rhombohedral Al$_4$PAsSb$_2$ in R3m by CAM-B3LYP+SOC -> lowest zone-center optical phonon frequency (negative if imaginary) 54.56 cm-1
monoclinic MnSbO$_2$I in P2$_1$/m by PBEsol+DMFT (remark: not the ground state) -> maximum long-time d-shell magnetic moment in the paramagnetic phase 4.836 Bohr magnetons, largest instantaneous d-shell moment m$_{inst}$ 4.852 Bohr magnetons
rhombohedral YHBrI in R3m by rVV10 -> lowest zone-center optical phonon frequency (negative if imaginary) 83.73 cm-1
cubic aluminum antimonide, +2.4% (110) biaxial strain, out-of-plane dimension fixed by WC -> strain energy 13.24 meV atom⁻¹, avg. in-plane stress (+ = tension) 2.843 GPa
chalcopyrite MgSnP$_2$, [110] axis strained uniaxially by +2.4% by SevenNet-l3i5 (machine-learned potential) -> strain energy 3.165 meV atom⁻¹, longitudinal stress in uniaxial tension (+) or compression (−) 1.661 GPa
monoclinic InTaO$_4$ (indium tantalate) in C2/m, [010] axis strained uniaxially by +1.5% by r2SCAN+D3(BJ) (remark: without LO-TO splitting) -> highest optical phonon frequency at Γ 918 cm-1 [lab value: unstrained InTaO4 (P2/c): highest zone-centre phonon = 829 cm⁻¹ (powder, Raman scattering)]
monoclinic Ta$_2$Mo$_2$CN$_3$ in Pm by MACE-MPA-0 (machine-learned potential) -> compression modulus 363 GPa
trigonal Ni$_2$AlSi$_2$ in P-3m1 by HISS (remark: without LO-TO splitting) -> highest optical phonon frequency at Γ 428 cm-1